First-principles data

| formula | symmetry | theory | remark | result | experiment |
|---|---|---|---|---|---|
| Na2Ga2GeS6 | Fdd2 | BEEF-vdW | - | lattice constant a 12.704 Å; lattice constant b 23.073 Å; lattice constant c 7.416 Å | a = 12.405, b = 22.73, c = 7.274 Å (single crystal, 293 K, single-crystal X-ray diffraction, on the paper's own axes) |
| La-4310 (La4Ni3O10) | Cmce | rVV10 | - | volume 13 Å³/atom | volume = 12.16 Å³/atom (diffraction) |
| Mg2GeSe4 | Pnma | r2SCAN0 | - | computed least direct gap 3.56 eV | band gap = 2.02 eV (orthorhombic, single crystal) |
| CaTa2O6 | Pnma | r2SCAN0 | - | volume 12 Å³/atom | volume = 12.41 Å³/atom (diffraction) |
| cobalt dibromide (CoBr2) | P-3m1 | HSE06+D3 | D3 may have made this false | computed least direct gap 3.50 eV | CoBr2 (P-3m1): band gap = 3.0 eV (film, 1 layer, scanning tunnelling spectroscopy) |
| zinc-blende ZnSe | F-43m | MACE-MPA-0 (a learned potential that was trained on PBE), at its own relaxed structure and not DFT's | - | volume 24 Å³/atom | volume = 22.55 Å³/atom (diffraction) |
| GdCd4O(BO3)3 | Cm | PBEsol | - | lattice constant a 7.901 Å; lattice constant b 15.649 Å; lattice constant c 3.519 Å; cell angle β 100.01 degrees | - |
| cattierite (cobalt disulphide) | - | AM05 | - | computed band gap 0.0 eV | band gap = 0 eV (a metal, no gap) |
| InAlP2 | I-42d | RPBE | - | computed band gap 1.6 eV | Al0.5In0.5P (alloy, F-43m): smallest direct gap = 2.69 eV (film, 5 K) |
| zircon-type yttrium orthoarsenate | I41/amd | r2SCAN+D4 | - | volume 13 Å³/atom | volume = 12.40 Å³/atom (diffraction) |
| danburite (CaSi2B2O8) | - | PBE | - | computed least direct gap 5.68 eV | - |
| Rb4Ge(P2Se6)2 | Pca21 | revPBE+D3 | - | formation energy -0.5 eV/atom | - |
| Ba2BiInSe5 | Cmc21 | revTPSS | - | lattice constant a 4.342 Å; lattice constant b 19.203 Å; lattice constant c 13.180 Å | a = 4.328, b = 19.117, c = 13.181 Å (293 K, diffraction, on the paper's own axes) |
| cadmium orthosilicate (Cd2SiO4) | Fddd | PBEsol, Reuss's bound, as under hydrostatic pressure | - | bulk modulus 117 GPa | bulk modulus = 119.5 GPa (thenardite structure, high-pressure structure refinement) |
| CaTe2O5 | P21/c | revPBE+D3 | - | electronic permittivity 3.95 | - |
| antifluorite dimagnesium silicide | - | r2SCANh | - | electronic permittivity 12.1 | electronic permittivity = 13.3 (300 K, quoted from Madelung's handbook) |
| TlHgCl3 | Pnma | PBE0 | - | formation energy -0.9 eV/atom | - |
| zero-dimensional perovskite tetracesium lead hexabromide | R-3c | r2SCAN+D3 | - | volume 43 Å³/atom | volume = 42.84 Å³/atom (diffraction) |
| potassium tantalum oxide (KTaO3) | Pm-3m | rev-vdW-DF2 | - | volume 13 Å³/atom | volume = 12.69 Å³/atom (298 K, diffraction) |
| Tl2Hg3Te4 | C2/c | revPBE | it relaxed far from the starting structure | computed least direct gap 1.60 eV | optical gap = 0.9 eV (at an unstated temperature) |
| pyrite-type manganese disulphide | - | PBE+U | - | isotropic shear modulus 32.0 GPa; isotropic Young's modulus 81.4 GPa; isotropic Poisson's ratio 0.273; elastic constant C11 104 GPa; elastic constant C12 38.0 GPa; elastic constant C13 38.0 GPa | - |
| AlB2-type uranium diboride | - | vdW-DF-cx | - | formation energy -0.6 eV/atom | formation enthalpy = -164.4 kJ/mol (298.15 K, fluorine combustion calorimetry) |
| rhombohedral bismuth triselenide | R-3m | r2SCAN-L | - | volume 30 Å³/atom | volume = 28.38 Å³/atom (diffraction) |
| RbCaF3 | Pm-3m | r2SCAN | - | formation energy -3.7 eV/atom | - |
| scheelite-type barium tungsten oxide | I41/a | HSE06+D3 | of the electrons alone, at long wavelengths | refractive index 1.79; birefringence 0.00132 | refractive index = 1.84 |
| cristobalite-type BPO4 | I-4 | r2SCAN0 | - | electronic permittivity 2.42 | electronic permittivity = 2.7 (tetragonal I-4, single crystal, in the basal plane, 300 K, FTIR reflectivity) |
| elemental silver (Ag) | Fm-3m | optB88-vdW | - | isotropic shear modulus 27.1 GPa; isotropic Young's modulus 74.3 GPa; isotropic Poisson's ratio 0.373; elastic constant C11 117 GPa; elastic constant C12 87.5 GPa; elastic constant C13 87.5 GPa | shear modulus = 27 GPa (approximate), Young's modulus = 82.7 GPa (293 K, isotropic aggregate), Poisson's ratio = 0.354 (isotropic-solid value), C11 = 124 GPa (fcc, 298 K), C12 = 89.7 GPa (single crystal, 293 K, isothermal) |
| HoNiSb | F-43m | revPBE | - | formation energy -0.9 eV/atom | - |
| YAP (yttrium monoaluminate) | - | HSE06 | - | volume 10 Å³/atom | YAlO3 (P63/mmc): volume = 12.34 Å³/atom (diffraction) |
| barium zinc fluoride (BaZnF4) | Cmc21 | PBE0 | - | formation energy -3.3 eV/atom | - |
| CuMnO2 | C2/m | SCAN | in its own antiferromagnetic order | magnetic moment 0.0 μB/atom | - |
| 9R-BaRuO3 | R-3m | AM05 | without LO-TO splitting | highest zone-center phonon 657 cm-1 | highest zone-centre phonon = 625 cm⁻¹ (9-layer polytype, single crystal, 300 K, Raman scattering) |